{"formula": "HgMg2SeTe2", "sg": "P3m1", "case": "under biaxial strain of +1.2% in the (0001) plane", "xc": "GW (G0W0@PBE)", "calculated band gap [eV]": 0.86}
{"formula": "ordered Cd0.5Zn0.5O", "sg": "P3m1", "xc": "DFT-r2SCAN", "calculated band gap [eV]": 0.43}
{"formula": "ordered Mg0.25Zn0.75O", "sg": "P3m1", "case": "+4.5% strain applied along the [0001] axis", "xc": "WC", "calculated band gap [eV]": 0.99, "observed": "Mg0.25Zn0.75O (alloy, wurtzite, P63mc): band gap 3.8 eV (film, 300 K, optical absorption)"}
{"formula": "K2Te3 (dipotassium tritelluride)", "sg": "Pnma", "case": "under biaxial strain of +1.5% in the (001) plane", "xc": "DFT-HSE06", "remark": "doubtful: the k-points may have missed a band edge, or a crossing of bands", "calculated band gap [eV]": 1.44}
{"formula": "Ge2HfN4", "sg": "Cc", "case": "+1.5% biaxial strain in the (100) plane, other dimensions held", "xc": "B3LYP", "calculated band gap [eV]": 2.98}
{"formula": "ordered Hf0.5Zr0.5N", "sg": "C2/m", "xc": "revPBE", "calculated band gap [eV]": 0.00}
{"formula": "MgCl2 (anhydrous magnesium chloride)", "sg": "P42/mnm", "xc": "GW (G0W0@LDA)", "calculated band gap [eV]": 7.10, "observed": "MgCl2 (R-3m): band gap 9.2 eV"}
{"formula": "PtNi3Al4", "sg": "R3", "xc": "PW91", "calculated band gap [eV]": 0.00}
{"formula": "InAlO3", "sg": "R-3c", "xc": "DFT-HSE06", "calculated band gap [eV]": 3.59}
{"formula": "TiSiC2", "sg": "P63mc", "case": "at 8 GPa", "xc": "DFT-PBE", "calculated band gap [eV]": 0.99}
{"formula": "NiAg2Al3", "sg": "P4/mmm", "case": "+1.5% biaxial (001) strain at constant perpendicular cell length", "xc": "DFT-PBEsol", "calculated band gap [eV]": 0.00}
{"formula": "ordered RbBr0.5I0.5", "sg": "P4/mmm", "xc": "DFT-PBEsol", "calculated band gap [eV]": 3.91}